compound  symmetry  method  remark  highest Γ-point phonon frequency [1/cm]  observed
TiAl3  I4/mmm  r2SCAN  without LO-TO splitting  382  -
CuBiSCl2  Cmcm  r2SCAN  has imaginary modes; without LO-TO splitting  315  -
PdMgLa2O6  R-3  r2SCAN  without LO-TO splitting  676  -
NiTeO4  Imma  r2SCAN+U  without LO-TO splitting  707  -
LaRu2Si2  I4/mmm  r2SCAN  without LO-TO splitting  395  -
Mn2Ba3S7  I4/mmm  r2SCAN  without LO-TO splitting  316  -
MnPO4  C2/c  r2SCAN+U  without LO-TO splitting  1134  -
NiLaBN  P4/nmm  r2SCAN  without LO-TO splitting  985  -
Sn2In2S5  C2/m  r2SCAN+rVV10  has imaginary modes; without LO-TO splitting  377  -
RbSb4F13  I4/m  r2SCAN+rVV10  has imaginary modes; without LO-TO splitting  609  -
SrBaSi  Pnma  r2SCAN  without LO-TO splitting  225  -
VCa5O6  C2/m  r2SCAN+U  without LO-TO splitting  493  -
CuYBaTe3  Cmcm  r2SCAN+rVV10  without LO-TO splitting  177  -
AgFeSe2O8  C2/m  r2SCAN+U  without LO-TO splitting  948  -
Sr2Pt(OH)8  P21/c  r2SCAN  without LO-TO splitting  3762  -
VTiFrF6  Imma  r2SCAN+U  has imaginary modes; without LO-TO splitting  546  -
La3MoO7  Cmcm  r2SCAN+U  has imaginary modes; without LO-TO splitting  731  -
Zr2MgAg2F14  C2/m  r2SCAN  without LO-TO splitting  633  -
Bi2WO6  Pca21  r2SCAN  without LO-TO splitting  985  highest zone-centre phonon = 816 cm⁻¹ (orthorhombic Aurivillius, powder, 300 K, Raman)
AgPO4  C2/c  r2SCAN  without LO-TO splitting  1058  -
Cu2Cr2O7  C2/c  r2SCAN+U  has imaginary modes; without LO-TO splitting  902  -
CaGeTe2  Pm  r2SCAN+rVV10  without LO-TO splitting  192  -
Ti4Sr4O11  Amm2  r2SCAN+U  has imaginary modes; without LO-TO splitting  736  -
Eu2GeS4  P2_1/m  r2SCAN  has imaginary modes; without LO-TO splitting  409  -
Ba3GeO  I4/mcm  r2SCAN+rVV10  has imaginary modes; without LO-TO splitting  321  -
RbAlN4H8  P4/n  r2SCAN+rVV10  without LO-TO splitting  3552  highest zone-centre phonon = 3400 cm⁻¹ (infrared spectroscopy)
WOF3  P2_12_12_1  r2SCAN+U  without LO-TO splitting  919  -
Ru2LaAs2  I4/mmm  r2SCAN  without LO-TO splitting  277  -
MnTeSe4  C2/m  r2SCAN+rVV10  without LO-TO splitting  262  -
HfLa2O5  Pnma  r2SCAN  without LO-TO splitting  737  -
WMn3O6  R-3  r2SCAN+U  without LO-TO splitting  807  -
MoLu2O6  C2/c  r2SCAN  without LO-TO splitting  879  -